Calculated properties

Within BEEF-vdW, NbMoAgAl5 [Pmm2] is found to have a density of states within about 0.2 eV of the Fermi energy of 0.358 states/eV per atom.
lanthanum chromium oxide [R-3c] (ε_biax = -1.5% in the (10-10) plane) was studied in CHGNet 0.3.0 (machine-learned potential), where its ΔE vs. the undeformed cell equals 3.040 meV atom⁻¹ and its avg. in-plane stress (+ = tension) equals -3.101 GPa.
Within r2SCAN, CrBiSe2 (chromium bismuth selenide) [R-3m] is found to have a heat of formation of -0.59 eV/atom.
Within PBEsol0, Ba4Al6O12Te [I-43m] is found to have a theoretical band gap of 4.30 eV.
the W-Co-Cu compound W2Co3Cu [R-3m] (constrained to the Nb2Co3Cu lattice) was studied in r2SCAN, where its K0 equals 229 GPa.
ZnHgSi2O6 [P3m1] was studied in MACE-MPA-0 (machine-learned potential), where its lowest ω_opt(Γ) (< 0 if imaginary) equals 18.79 cm⁻¹.
γ-magnesium hydride ([010] axis strained uniaxially by +0.8%) was studied in HSE06+BSE, where its 589 nm refractive index with excitonic contributions included equals 2.195. Experiment gives unstrained MgH2 (alpha, rutile type, P42/mnm) a refractive index of 1.95 (at 589.3 nm, in the basal plane, optical measurement).
the Zr-Mn-Al compound ZrMn2Al5 [I4/mmm] was studied in PET-OMat-S (machine-learned potential), where its heat of formation equals -0.39 eV/atom.
the Nb-Ag-Pd compound Nb6AgPd3 [Amm2] was studied in PBEsol, where its heat of formation equals -0.17 eV/atom.
Within DD-RSH-CAM, YGaO3 (yttrium gallium oxide) [P4mm] (constrained to the BiGaO3 lattice) is found to have a theoretical band gap of 5.79 eV.
Within PET-OMAD-S (machine-learned potential), In4NPBi2 [P3m1] (at 4 GPa) is found to have a V/N of 23.4 A^3/atom.
Within r2SCAN+SOC, FePdAs (iron palladium arsenide) [P4/nmm] is found to have a theoretical band gap of 0.00 eV.
Within PBEsol+DMFT, MnTeS2 [R-3m] (ε_biax = -1% in the (0001) plane) is found to have a largest local d moment surviving at long times in the paramagnet of 2.200 Bohr magnetons and a largest equal-time local magnetic moment of any d shell of 2.660 Bohr magnetons.
Ca2VO4 (calcium vanadium oxide) [I-42d] (non-spin-polarized) was studied in r2SCAN, where its V/N equals 14.8 A^3/atom.
Within HSE06, the Sr-Pd-Au compound Sr4PdAu3 [Pmm2] ([001] axis strained uniaxially by +1.5%) (remark: doubtful) is found to have a density of states within about 0.2 eV of the Fermi energy of 0.389 states/eV per atom.
Hf2Nb3Te4 (hafnium niobium telluride) [Cm] was studied in SG4, where its density of states within about 0.2 eV of the Fermi energy equals 0.432 states/eV per atom.